DFT results

Al3Ga2P3As2 (space group R3m, #160) was studied in hybrid DFT (HSE06), where its calculated smallest direct gap equals 2.256 eV.
AlZr5 (space group Cmmm, #65) was studied in PET-OMat-S (machine-learned potential), where its bulk modulus equals 86 GPa.
InGaP2 (space group C2/m, #12) was studied in DFT (PBEsol), where its volume equals 22.7 Å³ per atom.
TaInF6 (space group Fm-3m, #225) was studied in HSE06+BSE, where its binding energy of the lowest direct exciton equals 1.703 eV and its refractive index at 589 nm with excitons equals 1.730.
Within DFT (PBEsol), MoTa3N4 (space group P-6m2, #187) is found to have a phonon-limited resistivity at 300 K of 27.4 μΩ cm.
Within DFT (r2SCAN), Cu2Ni4FeMnN2 (space group I4/mmm, #139) (remark: not the ground state) is found to have a density of 7.821 g/cm³, a mean distance to the nearest neighbour of 2.028 Å, a lattice constant a of 5.270 Å, a lattice constant c of 7.655 Å, a mean distance from Mn to its 2 nearest neighbours of 1.934 Å and a mean distance from Fe to its 2 nearest neighbours of 1.894 Å.
Within DFT (PBEsol), Au3Sr2Si (space group Pmm2, #25) is found to have a longitudinal speed of sound in a polycrystal of 3.286 km/s, a transverse speed of sound in a polycrystal of 1.733 km/s and an elastic Debye temperature of 200.4 K.
Within hybrid DFT (HSE06), GaAu2MgCa (space group I-4m2, #119) is found to have a calculated band gap of 0.00 eV.
LuOH (space group R-3m) was studied in DFT (r2SCAN), where its formation energy equals -2.46 eV per atom.
InZn2AgSe4 (space group I-42m, #121) was studied in rMGGAC, where its calculated smallest direct gap equals 1.699 eV.
Within DFT (LDA), PdPtSi (space group F-43m, #216) is found to have a volume of 14.9 Å³ per atom.
Al4In2Ag5LiSe12 (space group I-4, #82) was studied in DFT (PBEsol), where its calculated band gap equals 0.85 eV.
Within mBEEF, YHfZr2 (space group P4/mmm) is found to have a formation energy of 0.18 eV per atom.
Within GLLB-SC, HP-Bi2O3 is found to have a calculated smallest direct gap of 3.312 eV. Measurements on Bi2O3 (β, tetragonal, P-421c) find a band gap of 2.58 eV.
Within rMS-RPBEl, Zn2SrBa (space group P4/mmm, #123) is found to have a formation energy of -0.11 eV per atom.
Within DFT (r2SCAN), Sn2CdPbSe4 (space group P2/m, #10) is found to have a volume of 26.8 Å³ per atom.
calcite LuBO3 was studied in DFT (LDA), where its volume equals 10.9 Å³ per atom. In the lab, it shows a volume of 11.31 Å³/atom (diffraction).
Within r2SCAN+D3(BJ), As2OSeS (space group P1) (-0.8% biaxial strain in the (010) plane) (remark: without LO-TO splitting) is found to have a highest zone-center phonon of 738 cm⁻¹.
Within HSE06+D3(BJ), Zr2TiS3Se3 (space group P3m1, #156) (constrained to the HfZr2S3Se3 lattice) is found to have a lowest optical phonon at the zone centre (negative if imaginary) of 27.13 cm⁻¹.
Within DFT (PBEsol), Rh2Ru4WTa (space group C2/m, #12) is found to have a volume of 14.1 Å³ per atom.
NaRb5S2Te (space group P4/mmm, #123) was studied in DFT (r2SCAN), where its volume equals 49.9 Å³ per atom.
LaNiGa (space group P-6m2) was studied in hybrid DFT (HSE06) (remark: doubtful: it includes the strain energy of another functional's geometry), where its formation energy equals -0.54 eV per atom.
PdCo3GeSi3 (space group R3, #146) was studied in DFT (r2SCAN), where its formation energy equals -0.28 eV per atom.
InLi2LaO4 (space group P-3m1, #164) was studied in B3PW91, where its calculated band gap equals 3.35 eV.
Within DFT (r2SCAN), ZnPt3V2 (space group P4/mmm, #123) (uniaxially strained by -1.5% along [001]) is found to have a calculated band gap of 0.00 eV.
Within hybrid DFT (HSE06), La4Ba2SO7 (space group R3m, #160) (biaxially strained by +1.5% in the (0001) plane) is found to have a calculated smallest direct gap of 4.683 eV, an energy relative to the unstrained cell of 4.536 meV/atom and a mean in-plane stress, positive in tension of 2.221 GPa.
MoPt4 (space group I4/m) was studied in DFT (r2SCAN), where its density of states within about 0.2 eV of the Fermi level equals 0.875 states/eV per atom.
Nb2Cd2S7 (space group C2/m, #12) was studied in optB86b-vdW (remark: doubtful: it includes the strain energy of another functional's geometry), where its formation energy equals -0.68 eV per atom.
Within hybrid DFT (HSE06), GaAlMn6N2 (space group Fm-3m, #225) is found to have a magnetic moment of 2.39 μB per atom.
Li2SiS3 (space group Cc, #9) was studied in DFT (LDA) (remark: doubtful: it includes the strain energy of another functional's geometry), where its formation energy equals -1.15 eV per atom.
Within DFT (r2SCAN), MgGeN2 (space group P63/mmc) (remark: without LO-TO splitting) is found to have a highest zone-center phonon of 1034 cm⁻¹.
Be (space group P6_3/mmc, #194) was studied in DFT (r2SCAN), where its density of states within about 0.2 eV of the Fermi level equals 0.066 states/eV per atom, its Drude plasma energy (mean over directions) equals 5.954 eV, its Drude plasma energy (in the basal plane) equals 6.343 eV, its Drude plasma energy (along c) equals 5.090 eV, its resistivity times mean free path, ρλ (mean over directions) equals 18.70 10⁻¹⁶ Ω m² and its resistivity times mean free path, ρλ (in the basal plane) equals 16.96 10⁻¹⁶ Ω m².